DFT results

crystal & symmetry & system & functional & remark & result & lab value \\
\hline
orthorhombic Al$_4$Cu$_2$Fe & Fmmm & - & vdW-DF-cx & - & electronic density of states near the Fermi level (within about 0.4 eV) 0.479 states/eV per atom & - \\
tetragonal Al$_2$In$_3$Sb$_5$ & I$\bar{4}$m2 & (100)-oriented surface, 6.8 Å film & DFT (PBEsol) & - & γ$_{surf}$ 0.53 J/m^2 & - \\
Bi2InSbTe6 & Imm2 & (010) surface, 9.5 Å film & HSE06 hybrid DFT & - & calculated band gap 0.00 eV & - \\
trigonal AlGa$_5$P$_2$Sb$_4$ & P3m1 & In on the Al site, 1 in 4 & r2SCAN meta-GGA & - & lattice parameter along the a axis 4.202 Å; lattice parameter c 20.58 Å; average of the 4 shortest interatomic distances from the doping site 2.743 Å; ΔV/V (per-atom volumes) 0.832 % & - \\
Zn4SeTe3 & Cm & - & Stillinger-Weber (force field) & - & volume 26.9 Å³/atom & - \\
hexagonal W$_2$SeTe$_3$ & P$\bar{6}$m2 & neutral Se-on-Te antisite defect (site 2 of 3), 48-atom cell, from the pure elements & TM & doubtful: it includes the strain energy of another functional's geometry & E$_{form}$ -0.59 eV & - \\
tetragonal AgIn$_4$Ni & P4/mmm & - & PBEsol+DMFT & - & largest screened d-shell local moment in the paramagnetic phase 0.045 Bohr magnetons; instantaneous d-shell moment (maximum over sites) 0.923 Bohr magnetons; quasiparticle mass renormalization 1.100 & - \\
FeSi-type RuSi & - & - & r²SCAN+rVV10 & - & calculated widest gap in the density of states around E$_F$ 0.301 eV; calculated occupied-unoccupied gap 0.301 eV & band gap 0.31 eV (activated resistivity) \\
ScTa2Ru & Immm & - & PET-OMat-S (machine-learned potential) & - & volume 17.6 Å³/atom & - \\
tetragonal Ga$_2$Ag$_2$Ca & P4/nmm & (100)-oriented surface, 6.4 Å film & DFT (PBEsol) & doubtful & electronic density of states near the Fermi level (within about 0.2 eV) 0.462 states/eV per atom & - \\
β-TaLi$_3$O$_4$ & - & Re on the Ta site, 1 in 4 & optB88-vdW & - & total magnetic moment per cell 1.999 Bohr magnetons; highest spin magnetic moment among all atomic sites 1.464 Bohr magnetons & - \\
tetragonal Ag$_3$PSe$_4$ & I$\bar{4}$2m & - & PET-OMAD-S (machine-learned potential) & - & elastic tensor component C$_{44}$ 18.08 GPa; highest Γ-point phonon frequency of the simulation cell 370.5 1/cm; Voigt-Reuss-Hill Poisson ratio ν$_{VRH}$ 0.391; aggregate compressional wave velocity V$_P$ 3.580 km/s; shear sound speed (polycrystalline) 1.513 km/s; θ$_D$ from elastic constants 176.0 K & - \\
rhombohedral Tl$_2$LaRbI$_6$ & R3 & Pb on the Tl site (site 1 of 2), 1 in 6 & DD-RSH-CAM & - & calculated widest gap in the density of states around E$_F$ 2.620 eV; calculated occupied-unoccupied gap 1.654 eV; total magnetic moment per cell 1 Bohr magnetons; highest spin magnetic moment among all atomic sites 0.385 Bohr magnetons & - \\
trigonal ZnPt$_9$La$_3$B$_2$ & P$\bar{3}$m1 & C on the B site, 1 in 4 & DFT (PBEsol) & - & substitution energy E$_{sub}$ 2.04 eV & - \\
Rh3Sn7 & Im-3m & neutral Sn vacancy (4-fold site), 40-atom cell & DFT (PBEsol) & - & electronic density of states near the Fermi level (within about 0.4 eV) 0.372 states/eV per atom & - \\
triclinic Sn$_3$ZrS$_7$Se & P1 & neutral native Se interstitial, 24-atom cell & HSE06+D3(BJ) & - & calculated widest gap in the density of states around E$_F$ 0.558 eV; calculated occupied-unoccupied gap 0.558 eV & - \\